Calculated properties

formula  symmetry  system  experimental value  functional  remark  result
ordered Cs$_{1.5}$K$_{0.5}$AuP  Pm  V$_{P}^{0}$ defect (site 1 of 2), 32-atom cell  -  r²SCAN+D4  doubtful: the moment doesn't fit the electron count, so bands are partly filled on this k-mesh  calculated largest gap near E$_{F}$ 0.866 eV; calculated E$_{LUMO}$ − E$_{HOMO}$ 0.000 eV
GaS  R-3m  Li substituting for Ga, 1 in 14  GaS (3-layer polytype, R-3m): band gap 2.55 eV (film, room-temperature photoluminescence)  HISS  -  calculated largest gap near E$_{F}$ 2.061 eV; calculated E$_{LUMO}$ − E$_{HOMO}$ 2.061 eV
Ag$_{2}$HgSnSe$_{4}$  Pmn2$_{1}$  -  -  SCAN0  doubtful  calculated largest gap near E$_{F}$ 1.036 eV; calculated E$_{LUMO}$ − E$_{HOMO}$ 1.036 eV
ordered LaCd$_{0.5}$Zn$_{0.5}$AsO  P$\bar{4}$m2  F$_{i}^{0}$ defect, 32-atom cell  -  PBEsol  doubtful: the cell, or its vacuum, may be too small for this result  calculated largest gap near E$_{F}$ 0.650 eV; calculated E$_{LUMO}$ − E$_{HOMO}$ 0.000 eV
AgInHfS4  Imma  -  -  HSEsol  -  calculated largest gap near E$_{F}$ 1.500 eV; calculated E$_{LUMO}$ − E$_{HOMO}$ 1.500 eV
AlB4P3As2  R3m  Sb substituting for As (4-fold site), 1 in 14  -  HISS  -  calculated largest gap near E$_{F}$ 1.224 eV; calculated E$_{LUMO}$ − E$_{HOMO}$ 1.224 eV
ordered LiInS$_{0.5}$Te$_{1.5}$  C2  Sb$_{Te}$ defect (site 1 of 2), 1 in 12  -  HSE06  doubtful  calculated largest gap near E$_{F}$ 1.067 eV
GeF2  P212121  -  -  DD-RSH-CAM  -  calculated largest gap near E$_{F}$ 6.699 eV; calculated E$_{LUMO}$ − E$_{HOMO}$ 6.699 eV
In$_{4}$Ga$_{2}$P$_{3}$Sb$_{3}$  C2  -  -  HSE06  -  calculated largest gap near E$_{F}$ 0.784 eV; calculated E$_{LUMO}$ − E$_{HOMO}$ 0.784 eV
ordered In$_{0.25}$Ga$_{0.75}$P$_{0.75}$Sb$_{0.25}$  Pmm2  As$_{Sb}$ defect, 1 in 4  -  HSE06  -  calculated largest gap near E$_{F}$ 0.841 eV; calculated E$_{LUMO}$ − E$_{HOMO}$ 0.841 eV
cubic K3Bi  Fm-3m  Se substituting for Bi, 1 in 8  -  vdW-DF  -  calculated largest gap near E$_{F}$ 0.207 eV; calculated E$_{LUMO}$ − E$_{HOMO}$ 0.000 eV
pyrite-type SnO$_{2}$  Pa$\bar{3}$  Ni$_{Sn}$ defect, 1 in 16  undoped SnO2 (P42/mnm): band gap 3.6 eV (0 K)  r²SCAN+rVV10  -  calculated largest gap near E$_{F}$ 1.424 eV; calculated E$_{LUMO}$ − E$_{HOMO}$ 1.424 eV
anti-Ruddlesden–Popper Ca$_{4}$Bi$_{2}$O  -  -  -  HSEsol+SOC  -  calculated largest gap near E$_{F}$ 0.856 eV; calculated E$_{LUMO}$ − E$_{HOMO}$ 0.856 eV
ordered W$_{0.75}$Mo$_{0.25}$S$_{0.75}$Se$_{1.25}$  P3m1  V$_{Se}^{0}$ defect (site 5 of 5), 36-atom cell  -  HSE06@PBE  -  calculated largest gap near E$_{F}$ 0.838 eV; calculated E$_{LUMO}$ − E$_{HOMO}$ 0.838 eV
ZnAl$_{2}$O$_{4}$ spinel  Fd$\bar{3}$m  -  -  M08-HX  -  calculated largest gap near E$_{F}$ 9.501 eV; calculated E$_{LUMO}$ − E$_{HOMO}$ 9.501 eV
ordered In$_{0.8}$Al$_{0.2}$As  I$\bar{4}$  Ga$_{In}$ defect, 1 in 16  -  GW (G0W0@r²SCAN)  -  calculated largest gap near E$_{F}$ 0.756 eV; calculated E$_{LUMO}$ − E$_{HOMO}$ 0.756 eV
CaPb$_{4}$S$_{5}$  I4/m  H$_{i}^{0}$ defect, 40-atom cell  -  r²SCAN  -  calculated largest gap near E$_{F}$ 1.348 eV; calculated E$_{LUMO}$ − E$_{HOMO}$ 0.000 eV
CaMg$_{3}$O$_{4}$  Cmmm  Y$_{Ca}$ defect, 1 in 6  -  r²SCAN  -  calculated largest gap near E$_{F}$ 4.829 eV; calculated E$_{LUMO}$ − E$_{HOMO}$ 0.000 eV
BeZnTe2  Cm  neutral Te vacancy (site 3 of 4), 32-atom cell  -  r²SCAN  -  calculated largest gap near E$_{F}$ 2.135 eV; calculated E$_{LUMO}$ − E$_{HOMO}$ 2.135 eV
Ga5Al3P5As3  P1  neutral Al-on-Ga antisite (site 4 of 5), 32-atom cell  -  MS-PBEl  -  calculated largest gap near E$_{F}$ 0.825 eV; calculated E$_{LUMO}$ − E$_{HOMO}$ 0.825 eV
Cs$_{2}$CaCd$_{2}$O$_{4}$  C2/m  S$_{O}$ defect (6-fold site), 1 in 12  -  HSE06  -  calculated largest gap near E$_{F}$ 2.623 eV; calculated E$_{LUMO}$ − E$_{HOMO}$ 2.623 eV
AgAlTe$_{2}$  I$\bar{4}$2d  C$_{Al}$ defect, 1 in 8  undoped AgAlTe2 (I-42d): band gap 2.27 eV  HSE06  -  calculated largest gap near E$_{F}$ 0.965 eV; calculated E$_{LUMO}$ − E$_{HOMO}$ 0.000 eV
B3Si  Imma  Cr substituting for B (site 2 of 4), 1 in 24  undoped B3Si (Imma): band gap 2.0 eV (diffuse reflectance)  B1WC  -  calculated largest gap near E$_{F}$ 1.090 eV; calculated E$_{LUMO}$ − E$_{HOMO}$ 1.090 eV; total spin moment m$_{s}$ of the cell 3 Bohr magnetons; maximum spin magnetic moment on a single atom 2.790 Bohr magnetons
CaAgTaS$_{4}$  Cmcm  La$_{Ca}$ defect, 1 in 4  -  HLE17  -  calculated largest gap near E$_{F}$ 2.147 eV; calculated E$_{LUMO}$ − E$_{HOMO}$ 0.000 eV
ordered Ba$_{0.25}$Sr$_{0.5}$Ca$_{0.25}$Te  P2/m  -  -  HSE06  -  calculated largest gap near E$_{F}$ 2.378 eV; calculated E$_{LUMO}$ − E$_{HOMO}$ 2.378 eV
ordered Cd$_{0.5}$Zn$_{0.5}$S$_{0.25}$Se$_{0.75}$  Amm2  P$_{Se}$ defect (site 2 of 2), 1 in 12  -  HSE06  -  calculated largest gap near E$_{F}$ 1.630 eV; calculated E$_{LUMO}$ − E$_{HOMO}$ 0.000 eV
tetragonal InTe  I4/mcm  Nb substituting for In (10-fold site), 1 in 16  undoped InTe (I4/mcm): band gap 0.22 eV (polycrystal, optical absorption)  HSE06  doubtful  calculated largest gap near E$_{F}$ 0.450 eV; calculated E$_{LUMO}$ − E$_{HOMO}$ 0.450 eV
ordered MoSSe$_{0.25}$Te$_{0.75}$  Cm  Te$_{S}^{0}$ defect (site 2 of 4), 24-atom cell  -  r²SCAN+D3(BJ)  -  calculated largest gap near E$_{F}$ 0.760 eV; calculated E$_{LUMO}$ − E$_{HOMO}$ 0.760 eV
ordered Si$_{0.5}$Ge$_{0.25}$Sn$_{0.25}$  P1  -  -  HSE06  -  calculated largest gap near E$_{F}$ 0.351 eV; calculated E$_{LUMO}$ − E$_{HOMO}$ 0.351 eV
Ge$_{2}$N$_{2}$O  Cm  Ag$_{Ge}$ defect, 1 in 12  -  TASK  -  calculated largest gap near E$_{F}$ 2.809 eV; calculated E$_{LUMO}$ − E$_{HOMO}$ 0.625 eV
Cs4Al4AsTe7  P1  close pair  -  HSE12s  -  calculated largest gap near E$_{F}$ 2.425 eV; calculated E$_{LUMO}$ − E$_{HOMO}$ 2.425 eV
ordered Mg$_{0.5}$Zn$_{0.5}$O  P2/m  -  Mg0.5Zn0.5O (alloy): band gap 4.5 eV (film)  HSE06  -  calculated largest gap near E$_{F}$ 3.989 eV; calculated E$_{LUMO}$ − E$_{HOMO}$ 3.989 eV